First-principles data

hexagonal lanthanum sesquioxide by vdW-DF-cx -> formation energy from the elements -3.54 eV per atom; vs experiment: formation enthalpy -1790 kJ/mol (298 K)
hexagonal Pd2Ge by vdW-DF3-opt2 -> magnetic moment per atom 0.00 Bohr magnetons per atom
L12 PdAu3 (Pm-3m, No. 221) by r2SCAN+D4 -> formation energy from the elements -0.09 eV per atom; vs experiment: PdAu3 (alloy, Fm-3m): formation enthalpy -32 kJ/mol (298 K, direct reaction calorimetry)
alpha-cobaltous iodide by PBE -> cell volume per atom 32.2 Å³ per atom
zircon-type dysprosium orthovanadate, using the r²SCAN-relaxed structure by DD-r2SCANH (remark: 4f levels left out) -> computed lowest direct bandgap 5.54 eV; vs experiment: band gap 3.65 eV (powder, diffuse reflectance)
iron(II) pyroborate (P-1, No. 2) by rev-vdW-DF2 -> lattice parameter along the a axis 3.104 Å, lattice parameter b 6.483 Å, unit-cell edge length c 8.877 Å, unit cell angle ∠(b, c) 102.67 °, interaxial angle β 88.10 °, γ 94.58 °; vs experiment: a = 3.239, b = 6.168, c = 9.387 Å (single crystal, single-crystal X-ray diffraction, on the paper's own axes)
cubic europium(II) titanate by optB86b-vdW -> bulk modulus B 189 GPa; vs experiment: bulk modulus 180.9 GPa (cubic perovskite, powder, 300 K, high-pressure x-ray diffraction)
BaCuSeF (P4/nmm) by PBE -> lattice parameter along the a axis 4.252 Å, unit-cell edge length c 9.225 Å; vs experiment: a = 4.239, c = 9.122 Å